DFT results

Hf2Ta2CN2 in No. 44 was studied in PBEsol, where its calculated bandgap energy equals 0.0 eV.
InTiAl2Sb4 in I-4 was studied in BLYP, where its calculated bandgap energy equals 0.0 eV.
Within PBEsol, VMnIrNi in No. 47 (+2% [100] uniaxial strain) (remark: doubtful) is found to have a calculated bandgap energy of 0.0 eV.
Within HSE12s, HfTiNi4 in No. 216 is found to have a calculated bandgap energy of 0.0 eV.
Within DD-RSH-CAM, Bi2O2Se in No. 139 (-1% [100] uniaxial strain) is found to have a calculated bandgap energy of 1.1 eV.
Within HSE06, VTa2NbC4 in P4/mmm is found to have a calculated bandgap energy of 0.0 eV.
wurtzite BeTe (-0.75% (11-20) biaxial strain) was studied in GW (G0W0@r²SCAN), where its calculated bandgap energy equals 3.1 eV. Experimentally, unstrained BeTe (zincblende, F-43m) has a band gap of 2.7 eV.
Rb2KTlI4 in No. 10 (-1.2% [100] uniaxial strain) was studied in r2SCAN, where its calculated bandgap energy equals 3.9 eV.
BaCd2C3N6 in No. 12 was studied in GW (G0W0@PBEsol), where its calculated bandgap energy equals 3.8 eV.
Within PBEsol, Ca2C3 in Pnnm is found to have a calculated bandgap energy of 1.5 eV.
Within evGW0@r²SCAN, Mg6SO3Se2 in No. 1 (at 3 GPa) is found to have a calculated bandgap energy of 4.8 eV.
Within SCAN+rVV10, SnSi3 in No. 166 (+1.5% (0001) biaxial strain) is found to have a calculated bandgap energy of 0.4 eV.
BeS in No. 136 (+0.5% [001] uniaxial strain) was studied in TPSS, where its calculated bandgap energy equals 3.6 eV. When unstrained BeS (F-43m) is measured, the band gap is 5.5 eV.
hexagonal Mg3BN3 (-3% (0001) biaxial strain) was studied in revM06, where its calculated bandgap energy equals 4.7 eV.
Within r²SCAN+SOC, RbKS5 in No. 8 (at 3 GPa) is found to have a calculated bandgap energy of 1.6 eV.
Hf2Zr3Rh in No. 166 (in the Hf2Ti3Rh lattice) was studied in OFR2, where its calculated bandgap energy equals 0.0 eV.
Ca2AgIn in No. 123 was studied in LDA (VWN), where its calculated bandgap energy equals 0.0 eV.
Within optB86b-vdW, MgBe2Se2S in No. 9 is found to have a calculated bandgap energy of 2.9 eV.
Within r2SCAN, Al2Rh in No. 47 (in the Al2Cu lattice) is found to have a calculated bandgap energy of 0.0 eV.
InSnSe3 in No. 162 was studied in PBEsol+D3(BJ), where its calculated bandgap energy equals 0.0 eV.
Within DD-RSH-CAM, KCuCl2 in No. 122 (+1.5% (001) biaxial strain) is found to have a calculated bandgap energy of 5.2 eV.
Within r²SCAN+SOC, LiAgPb2I6 in No. 146 (at 2 GPa) is found to have a calculated bandgap energy of 1.9 eV.
Within vdW-DF2, Hf4SiC2As in No. 187 is found to have a calculated bandgap energy of 0.0 eV.
Ti4Cr in I4/m (-1.5% biaxial strain in the (001) plane) was studied in BLYP, where its calculated bandgap energy equals 0.0 eV.